{"formula": "Y-Pd-Zn compound Y4PdZn", "sg": "P4/mmm", "xc": "DFT (LDA)", "electronic DOS in a window of about ±0.2 eV centered on the Fermi energy [states/eV per atom]": 1.209}
{"formula": "ordered Ga0.8Al0.2As0.2Sb0.8", "sg": "R3m", "xc": "DFT-r2SCAN", "electronic DOS in a window of about ±0.2 eV centered on the Fermi energy [states/eV per atom]": 0.027}
{"formula": "PdNiSn4", "sg": "P4/mmm", "case": "at 2 GPa", "xc": "DFT-PBEsol", "electronic DOS in a window of about ±0.2 eV centered on the Fermi energy [states/eV per atom]": 0.429}
{"formula": "cobalt silicide (Co4Si)", "sg": "I4/m", "case": "-1.5% uniaxial strain along [001]", "xc": "AM05", "electronic DOS in a window of about ±0.2 eV centered on the Fermi energy [states/eV per atom]": 1.335, "spin polarisation in the vicinity of the Fermi level [%]": -56.36, "largest local spin magnetic moment μ_spin [μ_B]": 1.173}
{"formula": "fct iron platinum", "experimental value": "ordered moment = 2.8 μB (for Fe, by neutron diffraction, on a bulk sample)", "xc": "r2SCAN+rVV10", "electronic DOS in a window of about ±0.2 eV centered on the Fermi energy [states/eV per atom]": 0.610, "average Fermi velocity [10⁵ m/s]": 5.426, "spin polarisation in the vicinity of the Fermi level [%]": -55.87, "largest local spin magnetic moment μ_spin [μ_B]": 3.248}
{"formula": "W-Pt-Au compound WPtAu", "sg": "P4/nmm", "xc": "WC", "electronic DOS in a window of about ±0.2 eV centered on the Fermi energy [states/eV per atom]": 0.439}
{"formula": "SnZrS2Te2", "sg": "P3m1", "case": "+1.5% uniaxial strain along [11-20]", "xc": "HSE06+D3(BJ)", "electronic DOS in a window of about ±0.2 eV centered on the Fermi energy [states/eV per atom]": 0.081, "E_strained − E_unstrained [meV per atom]": 1.157, "stress along the uniaxial loading direction (positive for tension) [GPa]": 1.085}
{"formula": "SnZnCu2Se3Te", "sg": "Cm", "case": "-1.2% biaxial strain in the (001) plane", "xc": "r2SCAN+SOC", "electronic DOS in a window of about ±0.2 eV centered on the Fermi energy [states/eV per atom]": 0.035}
{"formula": "Ti3S3Se2Te", "sg": "R3", "case": "at 1 GPa", "xc": "DFT-r2SCAN", "electronic DOS in a window of about ±0.2 eV centered on the Fermi energy [states/eV per atom]": 0.258}
{"formula": "yttrium aluminum nitride (Y6Al2N)", "sg": "Fm-3m", "xc": "revTPSS", "remark": "doubtful: the average over energy may be far from the value at the Fermi level itself, and can even change the other way", "electronic DOS in a window of about ±0.2 eV centered on the Fermi energy [states/eV per atom]": 0.753}
{"formula": "ordered Zr0.5Hf0.5N", "sg": "R-3m", "case": "on the lattice of YHfN2", "xc": "DFT-HSE06", "electronic DOS in a window of about ±0.2 eV centered on the Fermi energy [states/eV per atom]": 0.302, "average Fermi velocity [10⁵ m/s]": 8.312}
{"formula": "Zr-Cu-Ga compound ZrCu2Ga", "sg": "Fm-3m", "case": "-1.5% uniaxial strain along [111]", "xc": "DFT-HSE06", "electronic DOS in a window of about ±0.2 eV centered on the Fermi energy [states/eV per atom]": 0.239, "average Fermi velocity [10⁵ m/s]": 9.197, "E_strained − E_unstrained [meV per atom]": 1.883, "stress along the uniaxial loading direction (positive for tension) [GPa]": -2.825}
{"formula": "Y-Zn-In compound Y2ZnIn", "sg": "Amm2", "xc": "vdW-DF-cx", "electronic DOS in a window of about ±0.2 eV centered on the Fermi energy [states/eV per atom]": 1.047, "average Fermi velocity [10⁵ m/s]": 2.678}
{"formula": "Ta-Ti-W compound TaTiW8", "sg": "P-1", "xc": "DFT-r2SCAN", "electronic DOS in a window of about ±0.2 eV centered on the Fermi energy [states/eV per atom]": 0.447}
{"formula": "Zr-Ni-Sn compound Zr2Ni2Sn", "sg": "Cmmm", "case": "+1.5% biaxial strain in the (010) plane", "xc": "OFR2", "electronic DOS in a window of about ±0.2 eV centered on the Fermi energy [states/eV per atom]": 0.652, "E_strained − E_unstrained [meV per atom]": 5.477, "average in-plane stress (tensile positive) [GPa]": 3.337}
{"formula": "gupeiite (triiron silicide)", "case": "-1.6% uniaxial strain along [001]", "experimental value": "unstrained Fe3Si (Fm-3m): ordered moment = 1.2 μB (for Fe)", "xc": "DFT-HSE06", "electronic DOS in a window of about ±0.2 eV centered on the Fermi energy [states/eV per atom]": 0.297, "spin polarisation in the vicinity of the Fermi level [%]": -20.36, "largest local spin magnetic moment μ_spin [μ_B]": 2.963, "E_strained − E_unstrained [meV per atom]": -31.80, "stress along the uniaxial loading direction (positive for tension) [GPa]": 10.47}
{"formula": "ZnCuAgGeTe4", "sg": "I-4", "case": "-1.5% biaxial strain in the (001) plane", "xc": "DFT (LDA)", "electronic DOS in a window of about ±0.2 eV centered on the Fermi energy [states/eV per atom]": 0.120}
{"formula": "ordered Hf0.5Zr1.5CN", "sg": "Pmmm", "xc": "LDA (VWN)", "electronic DOS in a window of about ±0.2 eV centered on the Fermi energy [states/eV per atom]": 0.250}
{"formula": "Nb-Ir compound NbIr", "sg": "P4/mmm", "xc": "WC", "electronic DOS in a window of about ±0.2 eV centered on the Fermi energy [states/eV per atom]": 0.813, "average Fermi velocity [10⁵ m/s]": 6.165}
{"formula": "V2Pd5Pt", "sg": "I4/mmm", "xc": "vdW-DF2", "remark": "not the ground state", "electronic DOS in a window of about ±0.2 eV centered on the Fermi energy [states/eV per atom]": 1.236, "spin polarisation in the vicinity of the Fermi level [%]": 79.45, "largest local spin magnetic moment μ_spin [μ_B]": 1.444}
{"formula": "Ti-Pd-Zn compound TiPd3Zn2", "sg": "P4/mmm", "xc": "DFT-PBEsol", "electronic DOS in a window of about ±0.2 eV centered on the Fermi energy [states/eV per atom]": 0.531, "spin polarisation in the vicinity of the Fermi level [%]": -4.15, "modulus of rigidity (Hill average) [GPa]": 60.90, "VRH-averaged elastic modulus E [GPa]": 163.0, "C11 [GPa]": 244.3, "C12 [GPa]": 102.3}
{"formula": "hafnium arsenide (HfAs)", "sg": "P4/nmm", "xc": "HISS", "remark": "doubtful: this method may have relaxed the cell to another structure than the given one", "electronic DOS in a window of about ±0.2 eV centered on the Fermi energy [states/eV per atom]": 0.354, "average Fermi velocity [10⁵ m/s]": 9.929}
{"formula": "LaNiAgGa", "sg": "R3m", "xc": "DFT-HSE06", "electronic DOS in a window of about ±0.2 eV centered on the Fermi energy [states/eV per atom]": 0.609, "average Fermi velocity [10⁵ m/s]": 4.356}
{"formula": "Ti3Nb", "sg": "Cmcm", "xc": "r2SCAN+D3(BJ)-ATM+SOC", "electronic DOS in a window of about ±0.2 eV centered on the Fermi energy [states/eV per atom]": 1.087}
{"formula": "barium rhodium tin germanide (BaRhSnGe2)", "sg": "I4mm", "xc": "DFT-r2SCAN", "electronic DOS in a window of about ±0.2 eV centered on the Fermi energy [states/eV per atom]": 0.351, "Drude ħω_p (rms average over x, y and z) [eV]": 4.056, "intraband plasma energy for polarisation parallel to the basal plane [eV]": 3.930, "c-axis Drude plasma frequency [eV]": 4.296, "⟨ρλ⟩ (orientational average) [10⁻¹⁶ Ω m²]": 20.09, "resistivity–mean free path product in the basal plane [10⁻¹⁶ Ω m²]": 21.75}
{"formula": "NbTi3C4", "sg": "Cmmm", "xc": "WC", "electronic DOS in a window of about ±0.2 eV centered on the Fermi energy [states/eV per atom]": 0.259}
{"formula": "Nb-Ga compound Nb5Ga", "sg": "P2/m", "case": "+1.5% uniaxial strain along [100]", "xc": "DFT-r2SCAN", "electronic DOS in a window of about ±0.2 eV centered on the Fermi energy [states/eV per atom]": 0.830}
{"formula": "Mg-Y-Sc-Ni compound MgYScNi2", "sg": "I-4m2", "xc": "mBEEF", "electronic DOS in a window of about ±0.2 eV centered on the Fermi energy [states/eV per atom]": 0.792}
{"formula": "W-Ni compound WNi3", "sg": "P63/mmc", "xc": "MS2", "electronic DOS in a window of about ±0.2 eV centered on the Fermi energy [states/eV per atom]": 0.961}
{"formula": "Pd2Fe7", "sg": "P-31m", "case": "on the lattice of Co2Fe7", "xc": "DFT-PBEsol", "electronic DOS in a window of about ±0.2 eV centered on the Fermi energy [states/eV per atom]": 1.291, "spin polarisation in the vicinity of the Fermi level [%]": -0.50, "largest local spin magnetic moment μ_spin [μ_B]": 1.516}
{"formula": "scandium tantalum nitride (Sc3TaN4)", "sg": "Cmmm", "xc": "DFT-r2SCAN", "electronic DOS in a window of about ±0.2 eV centered on the Fermi energy [states/eV per atom]": 0.218}
{"formula": "A15 niobium stannide", "sg": "Pm-3n", "case": "-0.8% uniaxial strain along [001]", "xc": "r2SCAN-L", "electronic DOS in a window of about ±0.2 eV centered on the Fermi energy [states/eV per atom]": 1.387}